crystal	space group	system	theory	result	measured
HfSe	I4_1md	-	HSE12	theoretical smallest direct gap 0.372 eV	-
Cs2KI3	-	(11-20) slab, ~10 Å slab cut parallel to the {110} planes of the cubic parent structure	HSEsol	theoretical smallest direct gap 4.485 eV	-
La3NOS2	C2/m	-	HISS+SOC	theoretical smallest direct gap 3.360 eV	-
(101)-oriented Ba3In2O4S2 surface	I4/mmm	slab thickness = 12.7 Å	HISS	theoretical smallest direct gap 1.946 eV	-
(010)-oriented SrSbS2I surface	P2_1/m	slab thickness = 15.7 Å	hybrid DFT (HSE06)	theoretical smallest direct gap 2.633 eV	-
(100)-oriented Sr2MgSb2 surface	Cmc2_1	slab thickness = 9.5 Å	hybrid DFT (HSE06)	theoretical smallest direct gap 1.068 eV	-
(100)-oriented MgPbSe2 surface	C2/m	slab thickness = 4.0 Å	hybrid DFT (HSE06)	theoretical smallest direct gap 3.011 eV	-
(11-20)-oriented InAl2NAs2 surface	P3m1	slab thickness = 3.9 Å	r²SCAN+rVV10	theoretical smallest direct gap 2.002 eV	-
InGaSe2	Pmm2	sheet, 2 layers	PBEsol+D3(BJ)	theoretical smallest direct gap 1.221 eV	-
CaTl2Br4	C2/m	(100) surface, 6.1 Å film	hybrid DFT (HSE06)	theoretical smallest direct gap 4.443 eV	-
(100)-oriented Cu2SiS3 surface	Imm2	slab thickness = 10.9 Å	hybrid DFT (HSE06)	theoretical smallest direct gap 1.751 eV	bulk Cu2SiS3 (Cc): band gap 2.56 eV (powder)
AgAuAl2O4	P-6m2	(11-20) surface, 7.2 Å film	HSE12s	theoretical smallest direct gap 1.663 eV	-
In4PAsSb2	P3m1	(11-20) surface, 8.8 Å film	hybrid DFT (HSE06)	theoretical smallest direct gap 1.558 eV	-
OsBiSe	P21/c	(010) surface, 12.8 Å film	HISS	theoretical smallest direct gap 1.048 eV	-
RhGaSe3	P2_1/m	-	rVV10	theoretical smallest direct gap 0.624 eV	-
(11-20)-oriented In3Ga2As2Sb3 surface	R3m	slab thickness = 8.8 Å	HISS	theoretical smallest direct gap 1.602 eV	-
(110)-oriented InAlBP3 surface	Pmn2_1	slab thickness = 10.5 Å	hybrid DFT (HSE06)	theoretical smallest direct gap 1.198 eV	-
Mg2ZnO3	-	(001) slab, roughly 13 Å in thickness, a {100} face of the cubic parent, outermost zinc substituted with mercury	HLE17	theoretical smallest direct gap 0.324 eV	-
(010)-oriented RbLiCdS2 surface	C2/m	slab thickness = 6.3 Å	hybrid DFT (HSE06)	theoretical smallest direct gap 2.148 eV	-
LuH2Br	R-3m	two-dimensional crystal, 1 layer thick	r²SCAN+D3(BJ)	theoretical smallest direct gap 2.207 eV	-
YTlSSe	P6_3mc	-	hybrid DFT (HSE06)	theoretical smallest direct gap 3.105 eV; hole mass (harmonic mean over directions) 0.313 m_e	-
(110)-oriented Cs2KIrF6 surface	Fm-3m	slab thickness = 12.8 Å	DFT (PBEsol)	theoretical smallest direct gap 2.073 eV	-
(100)-oriented SrLaAgSe3 surface	P2_1/m	slab thickness = 15.3 Å	DFT (r2SCAN)	theoretical smallest direct gap 1.690 eV	-
(010)-oriented InAl2AsSb2 surface	Imm2	slab thickness = 12.9 Å	WC	theoretical smallest direct gap 1.108 eV	-